DFT results

DD-RSH-CAM with spin-orbit coupling run on Ga2SiTe (I-42d) finished: calculated band gap E_g = 1.24 eV
DD-r²SCANH with spin-orbit coupling run on NaGaSiO4 (Pna2_1) finished: calculated band gap E_g = 8.35 eV
hybrid DFT (HSE06) run on tetradymite (Bi2Te2S) (R-3m) finished: calculated band gap E_g = 0.63 eV [lab value: band gap 0.22 eV (polycrystal, from the Seebeck coefficient against temperature)]
hybrid DFT (HSE06) run on BaSr4O5 (C2/m) finished: calculated band gap E_g = 4.41 eV
HSE06+D3 run on CsSmZnTe3 (Cmcm) (remark: 4f levels left out) finished: calculated band gap E_g = 1.88 eV
DFT (r2SCAN) run on 1T-CrSe2 finished: calculated band gap E_g = 0.00 eV [lab value: CrSe2 (1H (trigonal prismatic) monolayer, P63/mmc): band gap 0.75 eV (monolayer, film, nanostructure, scanning tunneling spectroscopy)]
DD-r²SCANH with spin-orbit coupling run on ordered Mg0.75Hg0.25Te (P-43m) finished: calculated band gap E_g = 2.10 eV
r²SCAN+rVV10 run on Pt4Te3I4 (P-1) finished: calculated band gap E_g = 0.72 eV
hybrid DFT (HSE06) run on LaSeS5 (P1) finished: calculated band gap E_g = 1.18 eV
DFT (r2SCAN) run on CdTi(BO3)2 (R-3) finished: calculated band gap E_g = 3.17 eV
DFT (r2SCAN) run on Zr2Ta3Si4 (P21/c) finished: calculated band gap E_g = 0.00 eV
hybrid DFT (HSE06) run on Ba8ZrTi7O24 (I4mm) finished: calculated band gap E_g = 3.39 eV